DFT results

crystal & space group & case & functional & remark & result & experiment \\
\hline
Co2Pd2Cu3 & Imm2 & - & PBEsol+DMFT & - & theoretical energy gap 0.00 eV & - \\
CCl2F3I & Cmce & +1.2% uniaxial strain along [001] & r2SCAN+D3(BJ)-ATM & doubtful & conduction-band effective mass 3.20 m0 & - \\
CuB2GeO6 & R-3 & - & MACE-MPA-0 (machine-learned potential) & - & formation energy -1.90 eV per atom & - \\
ScBi2FeO6 & R-3 & - & PBEsol & - & V/N 13.0 Å³/atom & - \\
RhAu & I41/amd & - & LDA & - & electronic density of states near the Fermi level (within about 0.2 eV) 1.847 states/eV per atom; mean Fermi speed 2.089 10⁵ m/s; spin polarisation in the vicinity of the Fermi level 1.36 %; largest on-site spin moment 0.236 μB & - \\
tetragonal molybdenum monoboride & - & at 6 GPa & PBEsol & - & theoretical energy gap 0.00 eV & MoB (α, I41/amd) at ambient pressure: band gap = 0 eV (metallic, no gap) \\
Ni5CuGa4 & P4/mmm & -0.8% biaxial strain in the (001) plane & PBEsol & doubtful & strain energy per atom 0.085 meV atom⁻¹ & - \\
perfluoropentacene (C22F14) & C2/m & at 8 GPa & PET-OMAD-S+D3(BJ) (machine-learned potential) & - & V/N 9.6 Å³/atom & C22F14 (C2/m) at ambient pressure: volume = 12.50 Å³/atom (diffraction) \\
CdZrSi2O7 & C2 & -1.5% uniaxial strain along [100] & GW (G0W0@HSE06) & - & theoretical energy gap 6.45 eV & - \\
InSiGe2C3N & Pm & on the lattice of GaSiGe2C3N & r2SCAN & - & conduction-band effective mass 0.37 m0 & - \\
C5H5I3GaN & P21/c & - & rVV10 & - & conduction-band effective mass 4.65 m0 & - \\
SrNi2Pb2 & I4/mmm & - & r2SCAN+rVV10 & - & electronic density of states near the Fermi level (within about 0.2 eV) 0.614 states/eV per atom & - \\
Os3Ge & Pm-3m & - & r2SCAN & - & magnetic moment per atom 0.56 μ_B/atom & - \\
TaMnGaC & P-6m2 & - & PET-OMat-S (machine-learned potential) & - & Hill shear modulus 97.92 GPa; Young's modulus (Voigt–Reuss–Hill average) 243.8 GPa; elastic stiffness coefficient c11 287.6 GPa; elastic stiffness coefficient c12 104.2 GPa; elastic stiffness coefficient c13 101.2 GPa; elastic stiffness coefficient c33 247.9 GPa & - \\
Gd2S2Te & P-3m1 & - & PET-OMat-S (machine-learned potential) & - & V/N 27.5 Å³/atom & - \\
CsTlTcFCl5 & P42mc & - & r2SCAN & - & electronic density of states near the Fermi level (within about 0.4 eV) 0.877 states/eV per atom; total energy with respect to the Imm2-ordered phase -3.276 meV atom⁻¹ & - \\